First-principles data

Boron incorporated on the carbon sublattice (B_{C}) in nickel(II) dicyanamide [P42/mnm] (1/16 substitution) was studied in RS-DDH (remark: doubtful), where its calculated maximum gap around the Fermi energy equals 3.091 eV.

Within HSE, In5AlP4As2 [Pm] is found to have a calculated maximum gap around the Fermi energy of 1.315 eV and a calculated occupied-unoccupied gap of 1.315 eV.

barium thiosilicate [P21/m] was studied in LDA, where its calculated maximum gap around the Fermi energy equals 2.971 eV and its calculated occupied-unoccupied gap equals 2.971 eV.

Within RS-DDH, bismuth incorporated on the cadmium sublattice (Bi_{Cd}) in CdCu2SiS2Se2 [C2] (1/4 substitution) (remark: doubtful: the k-mesh, or the interpolation on it, may be too coarse) is found to have a calculated maximum gap around the Fermi energy of 0.754 eV, a total magnetic moment per cell of 0.500 μB and a maximum spin magnetic moment on a single atom of 0.140 μB.

A neutral Se vacancy (site 2 of 4) in Cd4ZnSe4Te [Cm] (30-atom cell) was studied in r²SCAN, where its calculated maximum gap around the Fermi energy equals 1.395 eV and its calculated occupied-unoccupied gap equals 1.395 eV.

Within r²SCAN0, ordered GaSe0.75S0.25 [C2/m] is found to have a calculated maximum gap around the Fermi energy of 2.899 eV and a calculated occupied-unoccupied gap of 2.899 eV.

Within HSE, chromium incorporated on the copper sublattice (Cr_{Cu}) in stannite-type CdCu2GeTe4 (1/8 substitution) is found to have a calculated maximum gap around the Fermi energy of 0.317 eV, a calculated occupied-unoccupied gap of 0.285 eV, a total magnetic moment per cell of 4.998 μB and a maximum spin magnetic moment on a single atom of 4.062 μB.

Bromine incorporated on the oxygen sublattice (Br_{O}) (4-fold site) in cubic indium germanate (1/28 substitution) was studied in MS1, where its calculated maximum gap around the Fermi energy equals 1.367 eV and its calculated occupied-unoccupied gap equals 0.000 eV. In experiments on undoped In2Ge2O7 (C2/m), the band gap is 4.43 eV.

A neutral O vacancy in FrHO [Cmc21] (36-atom cell) was studied in r²SCAN, where its calculated maximum gap around the Fermi energy equals 3.479 eV and its calculated occupied-unoccupied gap equals 3.479 eV.

Within B3PW91, antimony incorporated on the arsenic sublattice (Sb_{As}) (site 2 of 2) in Ba2GeAs2 [P21/c] (1/16 substitution) is found to have a calculated maximum gap around the Fermi energy of 1.378 eV and a calculated occupied-unoccupied gap of 1.378 eV.

Within EV93, Cu2RbBr3 [Cmcm] is found to have a calculated maximum gap around the Fermi energy of 2.190 eV and a calculated occupied-unoccupied gap of 2.190 eV.

Within HSE, F substituting for O (4-fold site) in Mg2V2O7 [C2/m] (1 in 21) is found to have a calculated maximum gap around the Fermi energy of 2.556 eV, a calculated occupied-unoccupied gap of 2.556 eV, a total magnetic moment per cell of 1 μB and a maximum spin magnetic moment on a single atom of 0.763 μB.

Tellurium incorporated on the bromine sublattice (Te_{Br}) in CuH6N2Br [C2/c] (Te doping level: 16.7%) was studied in rVV10, where its calculated maximum gap around the Fermi energy equals 1.719 eV and its calculated occupied-unoccupied gap equals 0.092 eV.

Within HSE, a neutral aluminum-on-gallium antisite (Al_{Ga}) (next to 1 As and 3 P) in ordered Ga0.375Al0.625P0.5As0.5 [R3m] (48-site supercell) is found to have a calculated maximum gap around the Fermi energy of 1.732 eV and a calculated occupied-unoccupied gap of 1.732 eV.

Within HISS+SOC, ordered Ga0.2Al0.8As0.2Sb0.8 [R3m] is found to have a calculated maximum gap around the Fermi energy of 0.496 eV and a calculated occupied-unoccupied gap of 0.496 eV.

Within HSE, a neutral gallium vacancy (V_{Ga}) in defect stannite zinc gallium selenide [I-42m] (35-site supercell) is found to have a calculated maximum gap around the Fermi energy of 1.141 eV, a total magnetic moment per cell of 3 μB and a maximum spin magnetic moment on a single atom of 0.413 μB. Experimentally, undoped ZnGa2Se4 (defective stannite, I-42m) has a band gap of 2.32 eV (single crystal, 298 K, optical absorption).

Within HSE, molybdenum incorporated on the tin sublattice (Mo_{Sn}) in LiNbO3-type zinc metastannate (1/8 substitution) is found to have a calculated maximum gap around the Fermi energy of 1.996 eV, a calculated occupied-unoccupied gap of 1.341 eV, a total magnetic moment per cell of 2 μB and a maximum spin magnetic moment on a single atom of 1.685 μB. In experiments on undoped ZnSnO3 (R3c), the band gap is 3.4 eV.

Within HSE, a neutral scandium vacancy (V_{Sc}) in yttrium scandate [R-3] (40-site supercell) is found to have a calculated maximum gap around the Fermi energy of 3.877 eV, a calculated occupied-unoccupied gap of 1.946 eV, a total magnetic moment per cell of 3 μB and a maximum spin magnetic moment on a single atom of 0.653 μB. Measurements on YScO3 (amorphous) find a band gap of 6.0 eV (film).

Within r²SCAN+rVV10, chlorine incorporated on the sulfur sublattice (Cl_{S}) (site 1 of 8) in Zn2CdBeS4 [Cm] (1/16 substitution) (remark: doubtful: the moment doesn't fit the electron count, so bands are partly filled on this k-mesh) is found to have a calculated maximum gap around the Fermi energy of 1.241 eV and a calculated occupied-unoccupied gap of 0.000 eV.

A neutral Rb vacancy in RbNaZnS2 [C2/c] (30-atom cell) was studied in LDA, where its calculated maximum gap around the Fermi energy equals 2.169 eV and its calculated occupied-unoccupied gap equals 0.000 eV.

triclinic CuWO4 [P-1] was studied in revM06 (remark: not the ground state; doubtful), where its calculated maximum gap around the Fermi energy equals 5.444 eV. As measured, it has a band gap of 2.3 eV (triclinic, wolframite-related, 300 K, optical absorption).

Magnesium incorporated on the chromium sublattice (Mg_{Cr}) (site 1 of 2) in Cr2VScO6 [R3] (1/8 substitution) was studied in HSE (remark: doubtful), where its calculated maximum gap around the Fermi energy equals 1.268 eV.

Within TPSSh, indium incorporated on the silicon sublattice (In_{Si}) in titanite-type AlCaSiO4F (1/4 substitution) is found to have a calculated maximum gap around the Fermi energy of 4.193 eV, a calculated occupied-unoccupied gap of 1.303 eV, a total magnetic moment per cell of 1 μB and a maximum spin magnetic moment on a single atom of 0.381 μB.

Al2SrSe4 [Cccm] was studied in optPBE-vdW, where its calculated maximum gap around the Fermi energy equals 3.073 eV and its calculated occupied-unoccupied gap equals 3.073 eV.